- Ge5Si in P3m1, +1% (0001) biaxial strain: GW (G₀W₀@PBE) (remark: doubtful: the step to a band edge, which was taken from another method's bands, may not hold here) computed lowest direct band-gap energy E_dir 0.410 eV
- ZrGe2O6 in C222: PBE computed lowest direct band-gap energy E_dir 4.453 eV
- Pb4SnS4Te in R3m, +1.5% strain applied along the [010] axis: HSE03 computed lowest direct band-gap energy E_dir 0.487 eV
- rocksalt MgS: GW (G₀W₀@PBE) computed lowest direct band-gap energy E_dir 5.281 eV
- Ag4BN2Cl in P4/mmm: revTPSS computed lowest direct band-gap energy E_dir 0.216 eV
- SrAl2TiO6 in R32, at p = 7.5 GPa: PW91 computed lowest direct band-gap energy E_dir 1.921 eV
- InS, free-standing 2D crystal, lattice fixed to that of InSe: PBE0@PBE computed lowest direct band-gap energy E_dir 2.772 eV
- ordered CdSe0.5S0.5 in P-4m2, -0.75% (001) biaxial strain: PBE computed lowest direct band-gap energy E_dir 0.700 eV
- LaTaO4 in Cmmm: WC computed lowest direct band-gap energy E_dir 2.635 eV
- rock-salt PbTe in Fm-3m, +2% biaxial strain in the (001) plane, other dimensions held: PBE0 computed lowest direct band-gap energy E_dir 1.780 eV; vs experiment: unstrained PbTe (rocksalt, Fm-3m): smallest direct gap = 0.32 eV (300 K)
- SnS2, sheet: HSE06@PBE computed lowest direct band-gap energy E_dir 2.708 eV
- Ba2SrSn3O9 in P4/mmm, +3% (001) biaxial strain: HSE06@PBE computed lowest direct band-gap energy E_dir 2.771 eV
- ordered KTa0.5Nb0.5O3 in P4/mmm, sheared by +3.6% between the [100] and [001] axes: HSE06@PBE computed lowest direct band-gap energy E_dir 3.830 eV
- MgTa2O6 in P42/mnm, at p = 8 GPa: PBEsol computed lowest direct band-gap energy E_dir 3.080 eV; vs experiment: MgTa2O6 (P42/mnm) at ambient pressure: band gap = 4.28 eV (absorption edge in optical transmission)
- CsCdI2Br in Pmmm: HSE06@PBE computed lowest direct band-gap energy E_dir 2.258 eV
- ScInGa2O6 in R3, +1.5% (0001) biaxial strain: PBE computed lowest direct band-gap energy E_dir 2.850 eV